mBEEF gives a substitutional calcium impurity at the strontium site in rhombohedral strontium indium tin oxide (SrIn2SnO6) (R3, #146) (substituted fraction x = 1/4) (remark: doubtful: it includes the strain energy of another functional's geometry) a substitution energy of -0.29 eV.
DFT (r2SCAN) predicts that a neutral Ba vacancy (site 1 of 3) in Ba5Ga2Sb (Fmmm) (32-atom cell) has a mean outward relaxation of the nearest neighbours around the defect of 0.220 Å and a maximum atomic displacement in the host lattice of 0.299 Å.
PET-OMat-S (machine-learned potential) gives the (101) facet of tetragonal V-Cr-Ir compound V4CrIr5 (P4/mmm, #123) (t_film = 10.7 Å) a γ_surf of 2.64 J m⁻².
DFT (LDA) gives the (100) surface of Ti6CoCu (I4/mmm) (6.3 Å film) an E_vac − E_F of 3.63 eV.
MACE-MPA-0 (machine-learned potential) predicts that the (11-20) facet of rhombohedral cesium erbium sulfide (CsErS2) (R-3m, #166) (t_film = 8.1 Å) has a γ_surf of 0.47 J m⁻².
hybrid DFT (HSE06) predicts that a substitutional arsenic impurity at the sulfur site in a sheet of ordered GaSe0.5S0.5 (substituted fraction x = 1/8) (remark: doubtful) has an IP of 6.17 eV.
rev-vdW-DF2 gives rhombohedral potassium tantalate (KTaO3) (R-3, #148) a calculated minimum vertical band gap of 4.663 eV. Measurements on KTaO3 (Pm-3m) find a smallest direct gap of 4.15 eV (295 K, spectroscopic ellipsometry).
hybrid DFT (HSE06) predicts that a substitutional chlorine impurity at the selenium site (site 2 of 4) in trigonal TaWSe2Te2 (P3m1, #156) (substituted fraction x = 1/12) has an electronic DOS in a window of about ±0.4 eV centered on the Fermi energy of 0.313 states/eV per atom.
DFT (PBEsol) predicts that a substitutional selenium impurity at the oxygen site in sinoite (disilicon dinitride oxide) (substituted fraction x = 1/12) has a substitution energy of 4.69 eV.
Buckingham (force field) predicts that the (001) surface of TiO2 (Pnma) (4.5 Å film) has a γ_surf of 0.73 J m⁻². In the lab, TiO2 (rutile, P42/mnm) shows a mean surface energy of 2.2 J/m² (anhydrous surface).
HSE06+D3 gives a two-dimensional crystal of trigonal Hf3S4Se2 (P31m, #157) (layer count 1) an electron affinity (EA) of 4.82 eV.
rMS-RPBEl gives I substituting for Te (site 2 of 2) in a sheet of Mo5S7SeTe2 (25% I) a M_tot per cell of 1 μB and a largest single-site spin moment (m_max) of 0.350 μB.